Calculated properties

| compound | space group | system | functional | result | expt. |
|---|---|---|---|---|---|
| O3-NaRhO2 | R-3m | - | DFT (PBEsol) | bulk modulus B$_0$ 130 GPa | - |
| BaSrTe2 | P4/mmm | - | DFT-LDA | theoretical bandgap 1.3 eV | - |
| β1-trinickel silicide | - | +1.6% strain along [111], no Poisson relaxation | GFN1-xTB (tight binding) | energy relative to the unstrained structure 1.495 meV atom⁻¹; axial stress under uniaxial loading (tensile positive) 1.128 GPa | - |
| D022 TaGa$_3$ | - | - | optB88-vdW | average volume per atom 16 A^3/atom | volume 16.05 Å³/atom (diffraction) |
| hexagonal close-packed magnesium | - | (0001) plane strained biaxially by +0.5% | r2SCAN meta-GGA | resistivity ρ at 300 K 4 μΩ·cm | unstrained Mg (hexagonal, P63/mmc): resistivity 4.45 μΩ cm (298 K) |
| Ga1 In1 N2 | P-4m2 | (110) plane strained biaxially by -2% | DFT (PBEsol) | Voigt–Reuss–Hill shear modulus 71.52 GPa; Young's modulus (Voigt–Reuss–Hill average) 188.2 GPa; energy relative to the unstrained structure 6.653 meV atom⁻¹; mean in-plane stress (negative in compression) -4.037 GPa; VRH Poisson's ratio 0.316 | - |
| Pd2In3 | P-3m1 | - | rev-vdW-DF2 | heat of formation -0.4 eV/atom | formation enthalpy -0.5724 eV/atom (powder, 320 K, tin solution calorimetry) |
| Zn2STe | P-4m2 | - | PET-OMAD-S (machine-learned potential) | bulk modulus B$_0$ 60 GPa | - |
| zinc-blende boron arsenide | - | at 4 GPa | DFT (PBEsol) | average volume per atom 13 A^3/atom | BAs (F-43m) at ambient pressure: volume 13.63 Å³/atom (diffraction) |
| Al2 Ga1 N3 | P-3m1 | - | GW (G₀W₀@PBE) | theoretical lowest direct band-gap energy E$_{dir}$ 5.498 eV | Al2 Ga1 N3 (alloy, P63mc): band gap 4.87 eV (film, optical transmittance and reflectance) |
| Ag1 Ga1 | P-6m2 | - | PET-MAD-S 1.6 (machine-learned potential) | lowest zone-center optical phonon frequency (negative if imaginary) 59.78 cm-1 | - |
| ferroelectric lithium niobate | - | - | PET-OMAD-S (machine-learned potential) | average volume per atom 11 A^3/atom | volume 10.63 Å³/atom (293 K, diffraction) |
| wurtzite zinc sulfide | - | (11-20) plane strained biaxially by -2% | HSE06@PBE | theoretical bandgap 3.6 eV | unstrained ZnS (2H, P63mc): band gap 3.91 eV (2 K, gap at Gamma) |
| zinc-blende cadmium telluride | F-43m | (001) plane strained biaxially by +3.6% | HSE06@PBE | theoretical bandgap 1.2 eV | unstrained CdTe (zincblende, F-43m): band gap 1.49 eV (298 K, direct) |
| α-calcium | - | (111) plane strained biaxially by -1% | r2SCAN meta-GGA | average volume per atom 42 A^3/atom | unstrained Ca (Fm-3m): volume 43.34 Å³/atom (diffraction) |
| Al1 Cu2 Ni1 | F-43m | - | AM05 | DOS near E$_F$ (about ±0.2 eV) 0.397 states/eV per atom; mean magnitude of the group velocity on the Fermi surface 8.171 10⁵ m/s | - |